First-principles data

crystal	space group	case	theory	remark	result	measured
1T-platinum diselenide	-	-	rVV10	-	cell volume per atom 21.8 Å³ per atom	volume = 20.18 Å³/atom (diffraction)
Bi3 O2 S3	I4/mmm	uniaxially strained by +1.5% along [100]	HSE06+D3(BJ)	-	calculated VBM–CBM gap 0.57 eV	-
Ca1 Cl2 I2 Rb2	I4/mmm	+1% equibiaxial strain in (001)	r2SCAN	-	calculated lowest direct band-gap energy E_dir 4.781 eV	-
ZrNbAlC	P-3m1	-	r2SCAN	-	average DOS within approximately ±0.2 eV of the Fermi level 0.328 states/eV per atom	-
Cd1 Mg2 Te6 Zn3	P3m1	-	PET-OMat-S (machine-learned potential)	-	cell volume per atom 32.3 Å³ per atom	-
LaCo2NiCu2	Cccm	-	PBEsol+DMFT	-	max. long-lived d moment (PM state) 0.969 Bohr magnetons; largest equal-time local magnetic moment of any d shell 1.634 Bohr magnetons; quasiparticle mass enhancement 1/Z 2.874	-
C1 Ga1 W2	P63/mmc	at 6 GPa	r2SCAN	-	calculated VBM–CBM gap 0.00 eV	-
Al2 Ru1 Ti1	P4/mmm	-	PBEsol	-	elastic constant C13 115.2 GPa; elastic constant C33 188.4 GPa; elastic constant C44 110.6 GPa; VRH Poisson's ratio 0.260; polycrystalline longitudinal elastic wave velocity vl 6.774 km s⁻¹; speed of sound (shear waves, polycrystal) 3.859 km s⁻¹	-
Ba1 P1 Pd1	P63/mmc	-	r2SCAN	-	heat of formation -1.08 eV/atom	-
Na1 Sc1 Te2	P-3m1	-	LDA	-	heat of formation -1.21 eV/atom	-
Ca1 F6 In1 Na1	P3	-	LDA	-	me* 0.55 m0	-
Ca2 La1 Y1	P4mm	-	r2SCAN+D3(BJ)	-	average DOS within approximately ±0.2 eV of the Fermi level 1.329 states/eV per atom; average vF 1.754 10⁵ m/s	-
MgP4	P21/c	at 7.5 GPa	HSE06	-	calculated lowest direct band-gap energy E_dir 1.003 eV	-
ZnSiAsP	I212121	-	optB86b-vdW	-	heat of formation -0.23 eV/atom	-
Cu2 Ge1 S1 Te2	Imm2	-	r2SCAN	-	lowest Γ-point phonon frequency excluding acoustic modes (imaginary reported as negative) 53.90 cm^-1	-
magnesium aluminate (MgAl2O4)	Imma	fixed MgGa2O4 cell	HSE06	-	calculated VBM–CBM gap 5.81 eV	-
Cd4 Hg2 S1 Te5	P3m1	-	Stillinger-Weber (force field)	without LO-TO splitting	highest phonon wavenumber at q = 0 (without LO–TO splitting) 308 cm^-1	-
Au1 Mn1 Nb1 Ti1	P4mm	-	r2SCAN	-	heat of formation -0.25 eV/atom	-
InSeS	P21/c	-	PET-OMat-S (machine-learned potential)	-	cell volume per atom 27.4 Å³ per atom	-
Pt2PdCu3	P4/mmm	-	r2SCAN+D3(BJ)	-	heat of formation -0.14 eV/atom	-
Ba1 Ge1 Sr1	F-43m	-	PET-OMat-S (machine-learned potential)	-	B0 23 GPa	-
Au2 Ge1 Sb1	R3m	-	PBEsol	-	elastic Debye temperature θD 122.0 K	-
lithium cesium sulfate (CsLiSO4)	F-43m	fixed CsLiSeO4 cell	PBEsol	-	lowest Γ-point phonon frequency excluding acoustic modes (imaginary reported as negative) 49.24 cm^-1; average high-frequency dielectric constant 2.236; long-wavelength index of refraction (isotropic average) 1.495; optical birefringence (extraordinary minus ordinary) 0.000	-
Ag2 Cu1	P4/mmm	-	r2SCAN+SOC	-	cell volume per atom 15.3 Å³ per atom	-
Ir1 Na1 S2	R-3m	-	PBEsol	-	cell volume per atom 17.6 Å³ per atom	-
Zn3InGaO6	R3m	-	r2SCAN+D3(BJ)	-	heat of formation -1.81 eV/atom	-
Pd1 Zr2	C2/m	-	PBEsol	doubtful: it relaxed to a cell whose proportions differ from the given one's by over 8%	heat of formation -0.49 eV/atom	-
ordered MgSe0.625S0.375	I4/mmm	-	r2SCAN+rVV10	-	cell volume per atom 19.2 Å³ per atom	-
Bi2 Se6 Sr3	R-3m	uniaxially strained by -1.5% along [1-100]	TASK	-	calculated VBM–CBM gap 1.60 eV	-
Al1 Ga4 Sb6 Tl1	P3m1	-	r2SCAN+D3(BJ)+SOC	-	cell volume per atom 29.7 Å³ per atom	-
Mo1 Ta3	P2/m	-	PBEsol	-	bulk resistivity at room temperature 13.6 μΩ·cm	-
In1 Mg2 Pt1 Sr1	I4mm	-	PET-OMat-S (machine-learned potential)	-	lowest Γ-point phonon frequency excluding acoustic modes (imaginary reported as negative) 67.35 cm^-1	-